| compound | symmetry | case | functional | remark | result | observed |
|---|---|---|---|---|---|---|
| TcCsF6 | R-3m | - | r²SCAN | doubtful: two programs disagree under PBEsol | a-axis lattice constant 5.637 Å; c-axis length 15.63 Å | - |
| Re2Sn2Se5Te3 | P3m1 | at 4 GPa | r²SCAN+rVV10 | - | a-axis lattice constant 3.574 Å; c-axis length 25.21 Å; ρ_calc 8.263 g/cm3; mean distance to the closest neighbouring atom 2.682 Å; smallest first-neighbour distance of selenium 2.536 Å; maximum distance from Se to its first-shell neighbors 2.713 Å | - |
| chalcopyrite SnZnP2 | - | -2% biaxial strain parallel to (001) | HSE | - | a-axis lattice constant 5.552 Å; c-axis length 11.55 Å; ρ_calc 4.589 g/cm3; mean distance to the closest neighbouring atom 2.408 Å; smallest first-neighbour distance of tin 2.500 Å; maximum distance from Sn to its first-shell neighbors 2.500 Å | unstrained SnZnP2 (chalcopyrite, I-42d): a = 5.651, c = 11.302 Å (ordered, X-ray diffraction), density 4.52 g/cm³ (298 K, X-ray) |
| ordered In0.75Ga0.25S | Cm | +1% biaxial strain parallel to (100) | r²SCAN+D3(BJ) | - | a-axis lattice constant 16.14 Å; unit-cell parameter b 3.829 Å; c-axis length 6.662 Å; ρ_calc 4.419 g/cm3; mean distance to the closest neighbouring atom 2.455 Å; smallest first-neighbour distance of indium 2.503 Å | - |
| Zn2HgMgS4 | I-42m | - | HSE | - | a-axis lattice constant 5.571 Å; c-axis length 11.34 Å; ρ_calc 4.567 g/cm3; mean distance to the closest neighbouring atom 2.397 Å | - |
| Ni7Si | Fm-3m | -1.2% [111] uniaxial strain | GGA-PBEsol | - | a-axis lattice constant 6.911 Å; ρ_calc 8.835 g/cm3; mean distance to the closest neighbouring atom 2.431 Å; smallest first-neighbour distance of nickel 2.431 Å; maximum distance from Ni to its first-shell neighbors 2.456 Å; mean transverse strain ε_trans 0.316 % | - |
| Nb3Mo2Ru | Cmmm | +0.75% biaxial strain in the (001) plane | r²SCAN | - | a-axis lattice constant 4.553 Å; unit-cell parameter b 13.69 Å; c-axis length 6.370 Å; ρ_calc 9.563 g/cm3; mean distance to the closest neighbouring atom 2.771 Å; smallest first-neighbour distance of ruthenium 2.773 Å | - |
| CuRuW | I4mm | +2% biaxial strain parallel to (110) | r²SCAN | - | a-axis lattice constant 3.149 Å; c-axis length 8.566 Å; ρ_calc 13.63 g/cm3; mean distance to the closest neighbouring atom 2.604 Å; smallest first-neighbour distance of tungsten 2.593 Å; maximum distance from W to its first-shell neighbors 3.149 Å | - |
| PtNiGe4 | P21212 | - | r²SCAN | - | a-axis lattice constant 5.710 Å; unit-cell parameter b 6.015 Å; c-axis length 5.800 Å; ρ_calc 9.075 g/cm3; mean distance to the closest neighbouring atom 2.423 Å | - |
| C4H8N2O3 | P21 | - | HSE06+D3 | - | a-axis lattice constant 5.045 Å; unit-cell parameter b 6.671 Å; c-axis length 8.004 Å; ρ_calc 1.629 g/cm3; mean distance to the closest neighbouring atom 1.112 Å; cell angle beta (conventional cell) 91.50 degrees | a = 5.062, b = 6.7, c = 8.054 Å (single crystal, 90 K, single-crystal X-ray diffraction, on the paper's own axes) |
| Co6PtIrSi4 | Pm | - | GGA-PBEsol | - | a-axis lattice constant 5.129 Å; unit-cell parameter b 3.732 Å; c-axis length 7.073 Å; ρ_calc 10.46 g/cm3; mean distance to the closest neighbouring atom 2.293 Å; cell angle beta (conventional cell) 90.31 degrees | - |
| Mn3AlB4 | Pmmm | -2% biaxial strain in the (001) plane | GGA-PBEsol | - | a-axis lattice constant 2.739 Å; unit-cell parameter b 2.859 Å; c-axis length 8.229 Å; ρ_calc 6.057 g/cm3; mean distance to the closest neighbouring atom 1.938 Å; smallest first-neighbour distance of boron 1.716 Å | - |